First-principles data

[DFT-PBEsol] ScRhPtSn (I-4m2, no. 119): elastic modulus C13 = 147.8 GPa, elastic modulus C33 = 250.7 GPa, elastic modulus C44 = 71.44 GPa, Hill-averaged Poisson ratio = 0.337, vL (polycrystal) = 4.694 km/s, polycrystalline transverse sound velocity = 2.326 km/s
[DFT-PBEsol] CaIrFeGe2 (I-4m2, no. 119): elastic modulus C13 = 90.62 GPa, elastic modulus C33 = 167.6 GPa, elastic modulus C44 = 58.95 GPa, maximum site-projected spin moment = 0.896 μB, Hill-averaged Poisson ratio = 0.294, vL (polycrystal) = 4.761 km/s
[DFT-PBEsol] YCuOSe (P4/nmm, no. 129): elastic modulus C13 = 62.24 GPa, elastic modulus C33 = 113.6 GPa, elastic modulus C44 = 31.07 GPa, Hill-averaged Poisson ratio = 0.305, vL (polycrystal) = 4.781 km/s, polycrystalline transverse sound velocity = 2.530 km/s
[DFT-PBEsol] Na2CdSiSe4 (I-42m, no. 121): elastic modulus C13 = 14.85 GPa, elastic modulus C33 = 86.03 GPa, elastic modulus C44 = 9.81 GPa, Hill-averaged Poisson ratio = 0.315, vL (polycrystal) = 3.214 km/s, polycrystalline transverse sound velocity = 1.670 km/s
[DFT-PBEsol] Ru5Co7 (P3m1, no. 156): elastic modulus C13 = 149.7 GPa, elastic modulus C33 = 489.9 GPa, elastic modulus C44 = 120.0 GPa, maximum site-projected spin moment = 1.681 μB, Hill-averaged Poisson ratio = 0.281
[DFT-PBEsol] TaRuCo2 (I4/mmm, no. 139): elastic modulus C13 = 193.7 GPa, elastic modulus C33 = 427.9 GPa, elastic modulus C44 = 185.5 GPa, Hill-averaged Poisson ratio = 0.279, vL (polycrystal) = 5.988 km/s, polycrystalline transverse sound velocity = 3.313 km/s
[DFT-PBEsol] Sr4BiTe2Br (I4/mmm, no. 139): elastic modulus C13 = 9.74 GPa, elastic modulus C33 = 63.97 GPa, elastic modulus C44 = 12.90 GPa, Hill-averaged Poisson ratio = 0.246, vL (polycrystal) = 3.318 km/s, polycrystalline transverse sound velocity = 1.926 km/s
[DFT-PBEsol] Fe5Pt2Pd2Ni (P4mm): elastic modulus C13 = 160.0 GPa, elastic modulus C33 = 308.5 GPa, elastic modulus C44 = 122.8 GPa, maximum site-projected spin moment = 2.920 μB, Hill-averaged Poisson ratio = 0.296, vL (polycrystal) = 5.345 km/s
[DFT-r2SCAN] RhPd4Ni4 (I4/mmm, no. 139): elastic modulus C13 = 166.7 GPa, elastic modulus C33 = 248.9 GPa, elastic modulus C44 = 111.9 GPa, maximum site-projected spin moment = 1.109 μB, Hill-averaged Poisson ratio = 0.333, vL (polycrystal) = 5.232 km/s
[GAM] TaRuGe (P-6m2, no. 187): elastic modulus C13 = 82.90 GPa, elastic modulus C33 = 453.8 GPa, elastic modulus C44 = 85.20 GPa, Hill-averaged Poisson ratio = 0.280, vL (polycrystal) = 5.417 km/s, polycrystalline transverse sound velocity = 2.994 km/s
[DFT-HSE06] ScCo2Sn (P4/mmm, no. 123): elastic modulus C13 = 20.79 GPa, elastic modulus C33 = 82.74 GPa, elastic modulus C44 = 73.10 GPa, maximum site-projected spin moment = 1.248 μB, Hill-averaged Poisson ratio = 0.112, vL (polycrystal) = 4.540 km/s [lab value: ScCo2Sn (Fm-3m): ordered moment = 0.55 μB (for Co, magnetization at 5 K)]
[DFT-PBEsol] MgIrZn2 (I4/mmm): elastic modulus C13 = 121.7 GPa, elastic modulus C33 = 185.5 GPa, elastic modulus C44 = 89.60 GPa, Hill-averaged Poisson ratio = 0.323, vL (polycrystal) = 4.558 km/s, polycrystalline transverse sound velocity = 2.332 km/s